Computed values

DFT-r2SCAN predicts that Mn₂As [P4/nmm, #129] (+1% uniaxial deformation along [100]) has a net magnetic moment of 2.5 μB/atom.
DFT-PBEsol gives Sc4Bi2AsTe [Cmmm] a volume of 24 Å³/atom.
SG4 gives AlIn₂P₂As [P-3m1, #164] (remark: without LO-TO splitting) a highest zone-center phonon frequency of 281 cm-1.
DFT-PBEsol gives YAl₂ [I4/mmm, #139] (constrained to the Mg₂Y lattice) a resistivity times mean free path, ρλ (in the basal plane) of 8.758 10⁻¹⁶ Ω m² and a resistivity times mean free path, ρλ (along c) of 12.45 10⁻¹⁶ Ω m².
DFT-r2SCAN predicts that Ga₇NSb₆ [R3m, #160] has a density of 5.535 g/cm³, a mean distance to the nearest neighbour of 2.503 Å, a lattice constant a of 4.218 Å, a lattice constant c of 72.00 Å and a mean distance from the Sb site to its 4 nearest neighbours of 2.625 Å.
DFT (LDA) gives AuK₃Se₂ [R-3c, #167] a volume of 32 Å³/atom. In the lab, AuK3Se2 (R-3c) shows a volume of 34.49 Å³/atom (diffraction).
PET-OMat-S (machine-learned potential) gives MoP2 [Cmc21] (-1.5% uniaxial strain along [100]) a volume of 15 Å³/atom.
DFT-PBEsol gives Co₂MoB₂ [I4/mmm, #139] a volume of 9 Å³/atom.
TASK gives W₃MoTe₈ [P-6m2, #187] a calculated band gap of 1.2 eV.
DFT-PBEsol gives Ru₃Sb₂ [P-3m1, #164] (remark: without LO-TO splitting) a highest zone-center phonon frequency of 247 cm-1.
DFT-HSE06 gives Al₆P₃AsSb₂ [P3m1, #156] (+0.5% uniaxial deformation along [0001]) a calculated band gap of 0.8 eV.
DFT-r2SCAN gives LuCsO₂ [P6₃/mmc, #194] a mean electron effective mass of 0.45 m_e.
r²SCAN+D3(BJ)-ATM predicts that V2Ru5Ir [Amm2] has a density of states within about 0.2 eV of the Fermi level of 1.294 states/eV per atom.
DFT-PBEsol gives IrPtMo₆ [Pm-3, #200] a lowest optical phonon at the zone centre (negative if imaginary) of 94.79 cm⁻¹.
DFT-HSE06 predicts that MgTi₂LaC [P4/mmm, #123] (remark: doubtful: the cells may be in different spin or electronic states, so their differences needn't come from the stated change; without LO-TO splitting) has a highest zone-center phonon frequency of 530 cm-1.
DFT-PBEsol predicts that zinc-blende BiIn has a highest zone-centre vibration of the computed cell of 140.3 cm⁻¹.
r²SCAN+D3(BJ) gives In₂Y₂Se₅S [Cm, #8] a lattice constant a of 20.46 Å, a lattice constant b of 4.115 Å, a lattice constant c of 7.123 Å, a density of 4.927 g/cm³, a mean distance to the nearest neighbour of 2.636 Å and a β of the conventional cell of 110.3 °.
vdW-DF predicts that Ca3Ru2Au [P4/mmm] has a density of states within about 0.2 eV of the Fermi level of 0.830 states/eV per atom, a spin polarisation near the Fermi level of -19.64 % and a largest spin moment on one atom of 0.898 μB.
DFT-r2SCAN gives Al₃Fe₄ [I4/mmm, #139] (+4.5% uniaxial deformation along [001]) a net magnetic moment of 1.3 μB/atom.
r²SCAN+D3(BJ) gives Cd2Mg2SSe3 [P3m1] a mean electron effective mass of 0.18 m_e.
DFT-r2SCAN predicts that NaAgF2 [P63/mmc] has a static dielectric constant of 7.
DFT (LDA) predicts that Hg₂Cd₂MgS₅ [R3m, #160] has a mean electron effective mass of 0.05 m_e.
HSE06+D3 predicts that NO₂ [Im-3, #204] (external pressure of 3 GPa) (remark: without LO-TO splitting) has a highest zone-center phonon frequency of 1951 cm-1. Experimentally, NO2 (Im-3) at ambient pressure has a highest zone-centre phonon of 1724 cm⁻¹ (Raman).
PET-OMat-S (machine-learned potential) gives Cu₃CdPd₂ [P4/mmm, #123] a volume of 14 Å³/atom.
DFT-PBEsol predicts that PdNiFe₂ [Cmmm, #65] (constrained to the Fe₂PtPd lattice) has a mean distance to the nearest neighbour of 2.650 Å and a mean distance from the Ni site to its 12 nearest neighbours of 2.659 Å.
DFT-PBEsol gives Ir3In2Al [P4/mmm] (+2.4% biaxial strain in the (001) plane) (remark: without LO-TO splitting) a highest zone-center phonon frequency of 347 cm-1.
PET-OMat-S (machine-learned potential) predicts that CaSrAu4 [C2/m] has a volume of 25 Å³/atom.
DFT-PBEsol gives Mg₂OS [Cm, #8] a calculated band gap of 2.1 eV.
DFT (LDA) gives NiCo₂Ge₃ [C2/m, #12] (remark: doubtful: it includes the strain energy of another functional's geometry) a formation energy of 0.0 eV/atom.
rVV10 predicts that C₂F₄ [P2₁/c, #14] (external pressure of 1 GPa) has a volume of 11 Å³/atom.
DFT-r2SCAN predicts that AuCsSe₃ [C2/c, #15] ([001]–[010] shear strain: +2.4%) (remark: without LO-TO splitting) has a highest zone-center phonon frequency of 237 cm-1. As measured, unstrained AuCsSe3 (C2/c) has a highest zone-centre phonon of 243 cm⁻¹ (powder, far-IR absorption).
HISS gives Sc2RuCo3 [R-3m] a calculated band gap of 0.0 eV.